DFT results

r2SCAN meta-GGA predicts that rock-salt scandium arsenide has a mean atomic volume of 21 Å³ per atom. Experimentally, it has a volume of 20.39 Å³/atom (diffraction).
DFT (PBE) predicts that Ba<sub>2</sub>SrPbHf<sub>4</sub>O<sub>12</sub> (I4/mmm) has a mean atomic volume of 14 Å³ per atom.
DFT (PBEsol) gives δ-titanium hydride (Fm-3m) a mean atomic volume of 7 Å³ per atom. As measured, it has a volume of 7.25 Å³/atom (diffraction).
DFT (PBE) gives L10 MnGa (P4/mmm) a mean atomic volume of 13 Å³ per atom.
r2SCAN meta-GGA gives K2WBr6 (Fm-3m) a mean atomic volume of 31 Å³ per atom.
PET-MAD-S 1.6 (machine-learned potential) gives BaAlSi (P-6m2) a mean atomic volume of 28 Å³ per atom.
PET-OMat-S (machine-learned potential) gives ZrMoSi (Fmmm) a mean atomic volume of 17 Å³ per atom.
PET-OMat-S (machine-learned potential) gives InGa3As4 (Amm2) a mean atomic volume of 25 Å³ per atom.
DFT-LDA gives Sn<sub>2</sub>SSe (Amm2) a mean atomic volume of 24 Å³ per atom.
DFT (PBEsol) gives TaNbP<sub>2</sub> (Pc) a mean atomic volume of 16 Å³ per atom.
DFT-LDA predicts that ScAlN<sub>2</sub> (P4/mmm) has a mean atomic volume of 10 Å³ per atom.
MACE-MPA-0 (machine-learned potential) gives Fe7Co5Ni2 (Cmmm) a mean atomic volume of 12 Å³ per atom.
DFT (PBEsol) gives MgCdF<sub>4</sub> (Cmmm) a mean atomic volume of 13 Å³ per atom.
SevenNet-l3i5 (machine-learned potential) predicts that CdZn<sub>4</sub>Se<sub>5</sub> (I-4m2) has a mean atomic volume of 25 Å³ per atom.
EAM (force field) gives Fe<sub>3</sub>Ni (Fm-3m) a mean atomic volume of 11 Å³ per atom.
DFT-LDA predicts that Cd2SnO4 (Pbam) has a mean atomic volume of 12 Å³ per atom. In the lab, it shows a volume of 12.51 Å³/atom (diffraction).
revPBE predicts that tetrataenite (FeNi) has a mean atomic volume of 12 Å³ per atom. Measurements on it find a volume of 11.49 Å³/atom (diffraction).
PET-MAD-S 1.6 (machine-learned potential) gives NbW<sub>3</sub> (Cmmm) a mean atomic volume of 16 Å³ per atom.
MACE-MPA-0+D3(BJ) (machine-learned potential) predicts that Ge<sub>2</sub>N<sub>2</sub>O (Imm2) has a mean atomic volume of 14 Å³ per atom. As measured, Ge2N2O (Cmc21) has a volume of 13.68 Å³/atom (diffraction).
MACE-MPA-0+D3(BJ) (machine-learned potential) gives BiSbSeTe<sub>2</sub> (P2<sub>1</sub>/m) a mean atomic volume of 31 Å³ per atom.
DFT (PBEsol) predicts that TaNb3N4 (Pmm2) has a mean atomic volume of 11 Å³ per atom.
rigid-ion Morse (force field) predicts that Sn<sub>3</sub>GeO<sub>8</sub> (Immm) has a mean atomic volume of 11 Å³ per atom.
r2SCAN meta-GGA gives half-Heusler ScAuSn a mean atomic volume of 23 Å³ per atom. When it is measured, the volume is 22.04 Å³/atom (diffraction).
WC predicts that W3Mo2Si10 (Fmmm) has a mean atomic volume of 13 Å³ per atom.